## Ag (space group Cmcm)
DFT-PBEsol results
density of states within about 0.2 eV of the Fermi energy: 0.250 states/eV per atom
average electron speed at the Fermi level: 12.81 10⁵ m/s

## C$_{12}$LiZn (space group P6/mmm), +1.6% biaxial strain in the (11-20) plane
DFT-r2SCAN results
density of states within about 0.4 eV of the Fermi energy: 0.127 states/eV per atom

## LaLuO3 (space group P3m1)
PBE+D3(BJ) results
formation enthalpy: -3.56 eV per atom

## Al$_2$GaLuO$_6$ (space group R3), +2.4% biaxial strain in the (10-10) plane, other dimensions held
PBE+D3 results
calculated min. direct gap: 3.231 eV

## C$_5$Ge$_3$Si$_7$Sn (space group Pm), +1.5% biaxial strain in the (010) plane, other dimensions held
DFT-PBEsol results
density of states within about 0.4 eV of the Fermi energy: 0.203 states/eV per atom
elastic strain energy: 5.345 meV/atom
mean in-plane stress (negative in compression): 4.129 GPa

## Co$_2$F$_8$K$_2$Sr (space group R$\bar{3}$m)
PBE+U results
formation enthalpy: -2.93 eV per atom

## MgHgSeTe (space group R3m), -1.5% uniaxial strain along [1-100]
HSE06@PBE results
calculated energy band gap: 0.95 eV

## rhombohedral BiFeO$_3$
DFT-r2SCAN results
remark: not the ground state
average volume per atom: 12.6 A^3/atom
experimental value: volume = 12.36 Å³/atom (296 K, diffraction)